DFT results

ScTaInC (P6<sub>3</sub>mc, No. 186), biaxial ε<sub>∥</sub> = -1.6%, (0001) plane by DFT-PBEsol => average DOS within approximately ±0.2 eV of the Fermi level 0.302 states/eV per atom, total energy per atom referenced to zero strain 9.350 meV/atom, average in-plane stress (tensile positive) -5.609 GPa
antifluorite Mg<sub>2</sub>Si by DFT-r2SCAN => shear modulus (VRH average) 51.23 GPa, Hill Young's modulus E<sub>H</sub> 119.0 GPa, stiffness matrix element C11 128.6 GPa, stiffness matrix element C12 23.46 GPa, stiffness matrix element C44 50.37 GPa [lab value: shear modulus 47.6 GPa (Voigt average from measured stiffnesses), Young's modulus 110 GPa (resonant ultrasound), C11 121 GPa (single crystal, 298 K, adiabatic), C12 22 GPa (single crystal, 298 K, adiabatic), C44 46.4 GPa (sound velocities)]
CsCl-type MnRh by DFT-PBE => crystal density 9.399 g/cm³, mean nearest-neighbour distance 2.626 Å, a-axis length 3.032 Å, average nearest-neighbor distance at the 8-coordinate Mn site 2.626 Å [lab value: a = 3.051 Å (β (CsCl type), quenched from 900/550 °C)]
HfCrN<sub>2</sub> (P-6m2, No. 187) by DFT-PBEsol (remark: doubtful) => mean Fermi velocity ⟨v<sub>F</sub>⟩ 2.673 10⁵ m/s
Ge<sub>2</sub>Sb<sub>4</sub>Se<sub>3</sub>Te<sub>5</sub> (R3m, No. 160) by rev-vdW-DF2 => a-axis length 4.189 Å, unit-cell edge length c 80.51 Å, crystal density 6.138 g/cm³, mean nearest-neighbour distance 2.919 Å
ZrS<sub>3</sub> (P2<sub>1</sub>/m, No. 11), +2% (001) biaxial strain, out-of-plane dimension fixed by DFT (LDA) => total energy per atom referenced to zero strain 8.035 meV/atom, average in-plane stress (tensile positive) 3.138 GPa
Nd<sub>2</sub>MnO<sub>4</sub> (Fmmm, No. 69) by DFT-r2SCAN => calculated E<sub>g</sub> 0.00 eV
GeSb2S2Te2 (Cm) by DFT-HSE06 => calculated minimum direct energy gap 0.265 eV
rock salt BaTe (Fm-3m, No. 225) by PBE+D3(BJ) => calculated minimum direct energy gap 1.948 eV
W<sub>2</sub>Ti<sub>2</sub>C<sub>3</sub>Si (P-3m1, No. 164) by DFT-r2SCAN => a-axis length 3.079 Å, unit-cell edge length c 22.42 Å, crystal density 9.516 g/cm³, mean nearest-neighbour distance 2.195 Å, minimum distance from Si to its nearest neighbors 2.575 Å, longest Si bond length in the first coordination shell 2.667 Å
Mo4S5SeTe2 (P3m1) by r²SCAN+rVV10 => average DOS within approximately ±0.4 eV of the Fermi level 0.093 states/eV per atom
W2Co (Fmmm), on the lattice of Fe2Co by LDA (VWN) => average DOS within approximately ±0.2 eV of the Fermi level 0.714 states/eV per atom, mean Fermi velocity ⟨v<sub>F</sub>⟩ 4.941 10⁵ m/s
HfTi<sub>2</sub>N<sub>3</sub> (P-3m1, No. 164) by DFT-PBEsol => ΔE<sub>f</sub> -1.94 eV atom⁻¹
KNa<sub>2</sub>Mn<sub>2</sub>O<sub>4</sub> (Cmcm, No. 63) by DFT-r2SCAN => total magnetic moment per atom 0.78 μ_B/atom
ordered Ga<sub>0.75</sub>Al<sub>0.25</sub>As (R3m, No. 160), +4.5% strain along [1-100], no Poisson relaxation by DFT-PBEsol => mean nearest-neighbour distance 2.473 Å, minimum distance from As to its nearest neighbors 2.468 Å, longest As bond length in the first coordination shell 2.527 Å
Mo<sub>2</sub>Re<sub>2</sub>S<sub>7</sub>Se (P3m1, No. 156), +4.5% (0001) biaxial strain, out-of-plane dimension fixed by DFT (LDA) => average DOS within approximately ±0.4 eV of the Fermi level 0.452 states/eV per atom
SiGe (Cm) by PET-OMat-S (machine-learned potential) => lowest ω<sub>opt</sub>(Γ) (< 0 if imaginary) 60.87 cm^-1
Ga3PAsSb (Imm2) by DFT-r2SCAN => electron band mass 0.07 m_e
Rb<sub>2</sub>MnF<sub>6</sub> (Fm-3m, No. 225) by DFT (LDA) => total magnetic moment per atom 0.33 μ_B/atom
Ga<sub>4</sub>C (R-3m, No. 166), +1% (0001) biaxial strain, out-of-plane dimension fixed by MACE-MPA-0 (machine-learned potential) => total energy per atom referenced to zero strain 0.893 meV/atom, average in-plane stress (tensile positive) 0.722 GPa
In4N3P (P-43m) by PET-OMAD-S (machine-learned potential) => shear modulus (VRH average) 39.02 GPa, Hill Young's modulus E<sub>H</sub> 104.4 GPa, stiffness matrix element C11 141.9 GPa, stiffness matrix element C12 90.11 GPa, stiffness matrix element C44 51.35 GPa, ν (Hill average) 0.338
InGa<sub>2</sub>AlAs<sub>4</sub> (Cm, No. 8), uniaxial [001] strain of +1.5% by DFT (LDA) => a-axis length 13.37 Å, lattice constant b 4.028 Å, unit-cell edge length c 7.124 Å, crystal density 5.105 g/cm³, mean nearest-neighbour distance 2.452 Å, minimum distance from As to its nearest neighbors 2.420 Å
CsLiNb<sub>2</sub>O<sub>6</sub> (P4/mmm, No. 123) by MACE-MPA-0 (machine-learned potential) => stiffness matrix element C44 69.47 GPa, ν (Hill average) 0.267, speed of sound (longitudinal, polycrystalline) 7.347 km s⁻¹, polycrystalline shear wave velocity 4.145 km s⁻¹, Debye characteristic temperature from elastic data 575.3 K
CrNbSe<sub>4</sub>, 2D slab by DFT-r2SCAN => total magnetic moment per atom 0.45 μ_B/atom
Y<sub>2</sub>CoO<sub>4</sub> (Cmce, No. 64) by DFT-r2SCAN => maximum local spin moment 2.540 μ_B
PtNiAl<sub>2</sub> (P4/mmm, No. 123), [010]–[001] shear strain: +2.25% by DFT-r2SCAN => average DOS within approximately ±0.2 eV of the Fermi level 0.363 states/eV per atom, mean Fermi velocity ⟨v<sub>F</sub>⟩ 7.919 10⁵ m/s, total energy per atom referenced to zero strain 2.257 meV/atom, shear component of the stress tensor 2.468 GPa
Pb<sub>3</sub>ZrHf<sub>2</sub>O<sub>9</sub> (P4/mmm, No. 123), at 10 GPa by DFT (LDA) => a-axis length 4.025 Å, unit-cell edge length c 12.08 Å, crystal density 10.30 g/cm³, mean nearest-neighbour distance 2.176 Å, minimum distance from Zr to its nearest neighbors 2.013 Å, longest Zr bond length in the first coordination shell 2.030 Å
GaSe (C2/m) by rev-vdW-DF2 => lowest ω<sub>opt</sub>(Γ) (< 0 if imaginary) 93.85 cm^-1
ordered Hg<sub>0.25</sub>Zn<sub>0.75</sub>S (Pm, No. 6), biaxial ε<sub>∥</sub> = +1%, (010) plane by DFT-r2SCAN => cell volume per atom 21.3 Å^3/atom
Cs<sub>2</sub>YAsSe (P-6m2, No. 187), +2.4% strain along [11-20], no Poisson relaxation by DFT-PBE => total energy per atom referenced to zero strain 2.701 meV/atom, uniaxial stress (tension positive) 0.751 GPa
ordered In<sub>0.25</sub>Ga<sub>0.75</sub>Se (P3m1, No. 156), biaxial ε<sub>∥</sub> = -0.5%, (0001) plane by HSE06@PBE => calculated minimum direct energy gap 1.352 eV
CsHgCl3 (Pm-3m), on the lattice of CsPbCl3 by DFT (LDA) (remark: doubtful) => average DOS within approximately ±0.2 eV of the Fermi level 0.090 states/eV per atom